[LDA] B-Lu co-doped wurtzite AlN with 8.33% B and 8.33% Lu on the cation sites, 0 GPa, Al40B4Lu4N48 quasirandom supercell, single configuration (remark: not checked against measurements): lattice parameter a = 3.101 Å, lattice constant c = 4.913 Å
[PBEsol] D022 TaNi3 in I4/mmm: lattice parameter a = 3.5893 Å, lattice parameter c = 7.3925 Å [experimental value: a = 3.627, c = 7.455 Å (diffraction)]
[r²SCAN] wurtzite AlN in which Si replaces 8.33% of the cations and C replaces 8.33% of the anions, 0 GPa, Al44Si4C4N44 quasirandom supercell, single configuration (remark: not checked against measurements): lattice parameter a = 3.107 Å, lattice constant c = 4.981 Å
[LDA] LaYO3 perovskite, orthorhombic Pnma, fully relaxed, pseudocubic setting with a ≤ b ≤ c (remark: this method missed its lab check): lattice parameter a = 4.173 Å, unit cell parameter b = 4.173 Å, lattice parameter c = 4.192 Å, formula unit volume Vfu = 72.95 Å^3
[LDA] lutetium-doped Al0.67Sc0.33N, rocksalt phase, doping level 4.17% of cation sites, 0 GPa, Al30Sc16Lu2N48 quasirandom supercell, single configuration (remark: not checked against measurements): lattice parameter a = 4.209 Å
[LDA] polar o-HfO2 co-doped on the cation sublattice with Y (6.25%) and Nb (6.25%), (001) epitaxial film, +2% biaxial strain, alloy modeled by one Hf28Y2Nb2O64 SQS (remark: not checked against measurements): lattice parameter a = 5.293 Å, b-axis lattice parameter = 5.089 Å, lattice constant c = 4.945 Å
[HSE06] polar orthorhombic (Pca21) Hf0.5Zr0.5O2 with Al on 18.8% of the cation sites and compensating vacancies on 4.69% of the O sites, 0 GPa, Hf13Zr13Al6O61 quasirandom supercell, single configuration (remark: not checked against measurements): lattice parameter a = 5.197 Å, b-axis lattice parameter = 4.980 Å, lattice constant c = 5.078 Å
[LDA] zinc and tantalum co-doped AlN, rocksalt phase, at 8.33% and 4.17% of the cation sites, respectively, 0 GPa, Al42Zn4Ta2N48 quasirandom supercell, single configuration (remark: not checked against measurements): lattice parameter a = 4.060 Å
[r²SCAN] Li2PdGa in F-43m, cubic: lattice parameter a = 6.0458 Å
[r2SCAN+rVV10] (Mg, O)-codoped rock-salt GaN with 4.17% of the cations replaced by Mg and 4.17% of the anions by O, 0 GPa, Ga46Mg2N46O2 quasirandom supercell, single configuration (remark: not checked against measurements): lattice parameter a = 4.213 Å
[PBEsol] rock-salt Al0.75Sc0.25N with 12.5% Ti substitution and 4.17% compensating cation vacancies (both per cation site), 0 GPa, Al28Sc12Ti6N48 quasirandom supercell, single configuration (remark: not checked against measurements): lattice parameter a = 4.196 Å
[PBEsol] GaN (wurtzite), Sc content 25% of all cation sites, adjacent basal planes filled in turn by Sc, unstrained Ga36Sc12N48 supercell: lattice parameter a = 3.253 Å, lattice constant c = 5.268 Å
[r²SCAN] D03 Cu3Al (remark: the lattice has imaginary phonons at 295 K in one or more functionals): lattice parameter a = 5.7813 Å [experimental value: a = 5.84 Å (β1, unstable phase, about 300 C)]
[LDA] anatase TiO2 with 2 Al for Ti and 1 O vacancy in 24 formula units, lowest arrangement found, stress-free, space group P2/m, the ideal anatase cell's axes a ≤ b (remark: not checked against measurements): lattice parameter a = 3.710 Å, unit cell parameter b = 3.768 Å, lattice parameter c = 9.515 Å, formula unit volume Vfu = 33.25 Å^3, maximum lattice angle deviation from 90° = 0.3 degrees
[LDA] perovskite SrSnO3, (001) film at +3% biaxial strain, space group Pnma, pseudocubic axes a ≤ b (remark: not checked against measurements): lattice parameter a = 4.126 Å, unit cell parameter b = 4.126 Å, lattice parameter c = 3.919 Å, formula unit volume Vfu = 66.72 Å^3, mean angle subtended at a shared anion by adjacent octahedral cations = 155.6 degrees
[PBEsol] CaCu2Si2 in I4/mmm: lattice parameter a = 4.0058 Å, lattice parameter c = 9.8046 Å [experimental value: a = 4.04, c = 10 Å]
[r2SCAN+rVV10] layered hexagonal (held flat) AlN with Sc on 45.8% of the cation sites, stress-free, one quasi-random Al26Sc22N48 cell: lattice parameter a = 3.482 Å, lattice constant c = 4.327 Å
[LDA] rutile TiO2/ZrO2 (001) superlattice, 5 and 1 cation planes in turn, stress-free, space group Cmcm, the ideal rutile cell's axes a ≤ b (remark: not checked against measurements; the rutile cell can't hold a distortion that may lower it): lattice parameter a = 4.598 Å, unit cell parameter b = 4.598 Å, lattice parameter c = 2.975 Å, formula unit volume Vfu = 31.45 Å^3, maximum lattice angle deviation from 90° = 0.5 degrees
[r2SCAN+rVV10] polar orthorhombic (Pca21) ZrO2 with Al on 6.25% of the cation sites and compensating vacancies on 1.56% of the O sites, (001) film at +2% biaxial strain, one quasi-random Zr30Al2O63 cell (remark: not checked against measurements; the polar phase is strongly distorted): lattice parameter a = 5.362 Å, b-axis lattice parameter = 5.145 Å, lattice constant c = 5.012 Å
[r²SCAN] Cu2TiAl in Fm-3m: lattice parameter a = 5.981 Å [experimental value: a = 6.024 Å (diffraction)]
[r²SCAN] silicon-doped HfO2 in the polar Pca2_1 phase, Si on 3.12% of cation sites, 0 GPa, Hf31SiO64 quasirandom supercell, single configuration (remark: not checked against measurements): lattice parameter a = 5.266 Å, b-axis lattice parameter = 5.016 Å, lattice constant c = 5.046 Å
[r2SCAN+rVV10] hexagonal AlN (layered, sheets fixed flat) with an average In cation-site occupancy of 8.33% and the dopants in successively filled adjacent layers perpendicular to c, unstrained Al44In4N48 supercell (remark: not checked against measurements): lattice parameter a = 3.327 Å, lattice constant c = 4.232 Å
[PBEsol] BaTiO3 perovskite, R3m phase, (111) film, biaxial strain of -2%, a ≤ b ≤ c in pseudocubic notation (remark: not checked against measurements): lattice parameter a = 3.950 Å, unit cell parameter b = 3.950 Å, lattice parameter c = 3.950 Å, formula unit volume Vfu = 61.61 Å^3, mean angle subtended at a shared anion by adjacent octahedral cations = 173.7 degrees, maximum lattice angle deviation from 90° = 1.2 degrees
[PBEsol] L12 ScPt3: lattice parameter a = 3.952 Å [experimental value: a = 3.954 Å (Cu3Au type)]
[r²SCAN] B82-Zr2Al in P63/mmc: lattice parameter a = 4.901 Å, lattice parameter c = 5.932 Å [experimental value: a = 4.894, c = 5.928 Å (Ni2In type)]
[r²SCAN] Zr5GaSn3 in P63/mcm, hexagonal: lattice parameter a = 8.698 Å, lattice parameter c = 5.892 Å [experimental value: a = 8.66, c = 5.879 Å (powder, X-ray diffraction)]
[LDA] perovskite BaSnO3, (110) film at +2% biaxial strain, space group Ibam, pseudocubic axes a ≤ b (remark: not checked against measurements): lattice parameter a = 4.099 Å, unit cell parameter b = 4.099 Å, lattice parameter c = 4.167 Å, formula unit volume Vfu = 69.97 Å^3, mean angle subtended at a shared anion by adjacent octahedral cations = 174.0 degrees, maximum lattice angle deviation from 90° = 1.9 degrees
[r2SCAN+rVV10] GaN, layered hexagonal, buckling suppressed by constraint, In dopant on 33.3% of cation sites, in-plane cell vectors of the wurtzite phase's (0001) plane scaled by -1% biaxial strain, one special quasi-random Ga32In16N48 cell (remark: not checked against measurements): lattice parameter a = 3.262 Å, lattice constant c = 5.437 Å
[LDA] perovskite SrTiO3 with 3 Ba for Sr in 4 formula units, lowest arrangement found, (001) film at +1% biaxial strain, space group Pmm2, pseudocubic axes a ≤ b (remark: not checked against measurements; for one orientation of the dopants): lattice parameter a = 3.964 Å, unit cell parameter b = 3.964 Å, lattice parameter c = 3.889 Å, formula unit volume Vfu = 61.10 Å^3, mean angle subtended at a shared anion by adjacent octahedral cations = 173.7 degrees
[r²SCAN] Li2RhAl in F-43m, cubic: lattice parameter a = 5.961 Å [experimental value: a = 6.011 Å (diffraction)]
[PBEsol] polar orthorhombic (Pca21) ZrO2 with Sr on 9.38% of the cation sites and compensating vacancies on 4.69% of the O sites, stress-free, one quasi-random Zr29Sr3O61 cell (remark: not checked against measurements): lattice parameter a = 5.269 Å, b-axis lattice parameter = 5.100 Å, lattice constant c = 5.156 Å
[PBEsol] layered hexagonal (held flat) Ga0.75Sc0.25N with compensating vacancies on 4.17% of the cation sites and compensating vacancies on 4.17% of the N sites, 0 GPa, Ga34Sc12N46 quasirandom supercell, single configuration: lattice parameter a = 3.409 Å, lattice constant c = 4.545 Å